r2SCAN run on NiCoTa2Si2 (R-3m) finished: average DOS within approximately ±0.2 eV of the Fermi level = 0.756 states/eV per atom
PBEsol+DMFT run on CoAuCuBi3 (P-3m1), -0.8% biaxial strain in the (11-20) plane finished: maximum long-time d-shell magnetic moment in the paramagnetic phase = 0.351 μ_B, maximum short-time (τ = 0) d-shell moment = 1.420 μ_B, mass enhancement factor = 1.370
r2SCAN+D3(BJ) run on Pd2GeS6 (C2/m) finished: cell parameter a = 14.76 Å, b lattice parameter = 3.464 Å, c = 6.939 Å, volumetric mass density = 4.580 g cm⁻³, mean nearest-neighbour distance = 2.376 Å, angle β between the conventional lattice vectors a and c = 102.4 deg
GLLB-SC run on GaCd2LiS4 (I-4), +1.5% biaxial strain in the (001) plane finished: orientationally averaged effective hole mass (harmonic average) = 0.738 m₀
PBEsol run on Rh4La3Ge4 (Immm), -3% biaxial strain in the (001) plane finished: volume = 19 Å^3/atom
vdW-DF2 run on NiGaSi2O6 (R3), R3 order with 23% unlike pairs (remark: doubtful: it includes the strain energy of another functional's geometry) finished: total energy with respect to the R3 configuration with 100% unlike-atom pairs = -80.25 meV per atom
AK13 run on AsOF (P21), +1% biaxial strain in the (010) plane, other dimensions held finished: electron effective mass = 1.50 m₀
AM05 run on CoTaScSi2 (C2/m), on the lattice of ScZrCoSi2 finished: average DOS within approximately ±0.2 eV of the Fermi level = 0.700 states/eV per atom
SOGGA run on C10Br8 (P21/c) finished: calculated Eg = 1.9 eV
HSEsol run on Ni3Sn (Fm-3m) finished: calculated Eg = 0.0 eV [expt.: Ni3Sn (P63/mmc): band gap 0 eV (a metal, no gap)]
MS-B86bl run on In3PdIrHf3 (P-6), on the lattice of Ti3IrPdIn3 finished: average DOS within approximately ±0.2 eV of the Fermi level = 0.469 states/eV per atom
r2SCAN run on zinc-blende HgTe, -3% biaxial strain in the (110) plane, other dimensions held finished: calculated Eg = 0.0 eV [expt.: unstrained HgTe (F-43m): band gap 0 eV (a semimetal, at an unstated temperature)]
PBEsol run on Al3Rh2Ni (P-3m1) finished: ΔEf = -0.9 eV atom⁻¹
mBJ run on SnGe3Se2Te2 (R3m) finished: electron effective mass = 0.32 m₀
PBEsol run on Ni2Fe2Mn3 (Imm2), at 15 GPa (remark: doubtful) finished: cell parameter a = 2.374 Å, b lattice parameter = 3.458 Å, c = 16.76 Å, volumetric mass density = 9.507 g cm⁻³, mean nearest-neighbour distance = 2.371 Å
HSE06 run on Sn2MnSe3S3 (Cm), +1.5% biaxial strain in the (001) plane finished: calculated Eg = 0.3 eV
WC run on InCu6O8 (Fm-3m) finished: average DOS within approximately ±0.4 eV of the Fermi level = 0.454 states/eV per atom
SevenNet-0 (machine-learned potential) run on Ga5NiCoLa (C2/m) finished: ΔEf = -0.5 eV atom⁻¹
PET-OMat-S (machine-learned potential) run on SnInCu2 (Pmc21) (remark: without LO-TO splitting) finished: highest-frequency Γ mode without LO–TO splitting = 191 cm-1
PBEsol run on anatase-type ZrO2 finished: ΔEf = -3.5 eV atom⁻¹ [expt.: ZrO2 (monoclinic, P21/c): formation enthalpy -261.5 kcal/mol (298 K)]
PBEsol run on YFeIn (C2/m), at 4 GPa finished: average DOS within approximately ±0.2 eV of the Fermi level = 0.734 states/eV per atom, DOS spin polarization near EF = 22.67 %, max. atomic spin moment ms = 0.551 μ_B
SevenNet-l3i5 (machine-learned potential) run on La5As4Bi (R-3m) finished: C44 = 42.30 GPa, ν (Hill average) = 0.298, polycrystalline longitudinal sound velocity = 3.928 km s⁻¹, speed of sound (shear waves, polycrystal) = 2.106 km s⁻¹, Debye temperature from elastic wave velocities = 222.8 K
PBEsol run on Sc2AlSb (Cmcm) finished: average DOS within approximately ±0.2 eV of the Fermi level = 0.603 states/eV per atom, G_VRH = 30.88 GPa, Hill-averaged Young's modulus = 80.55 GPa, ν (Hill average) = 0.304, polycrystalline longitudinal sound velocity = 5.021 km s⁻¹, speed of sound (shear waves, polycrystal) = 2.663 km s⁻¹
rVV10 run on C4H6N6O3 (C2/c), +2.4% biaxial strain in the (001) plane, other dimensions held (remark: doubtful) finished: orientationally averaged effective hole mass (harmonic average) = 4.755 m₀
PBEsol run on Sc6O (P-31m), -1.2% biaxial strain in the (0001) plane finished: average DOS within approximately ±0.2 eV of the Fermi level = 1.478 states/eV per atom, strain-induced change in total energy = 3.235 meV per atom, half-trace of the in-plane stress tensor (compression negative) = -1.980 GPa
r2SCAN run on NbFe2Ni8 (C2/m) (remark: doubtful) finished: ΔEf = -0.1 eV atom⁻¹
PBEsol run on ordered Ge2.5Si0.5C2 (Imm2), at 3 GPa finished: volume = 13 Å^3/atom
PBEsol run on Hf2SiGeO8 (Cmmm) finished: calculated Eg = 1.6 eV
AM05 run on Bi2SnGaAl (P4/nmm) finished: volume = 26 Å^3/atom
r2SCAN run on ZrZnPbAl (Pmmm) finished: volume = 20 Å^3/atom
HSE06 run on Fe2RuSr3S9 (P-3m1) (remark: doubtful) finished: max. atomic spin moment ms = 3.664 μ_B
r2SCAN run on BiIrTe (Pmn21) finished: volume = 25 Å^3/atom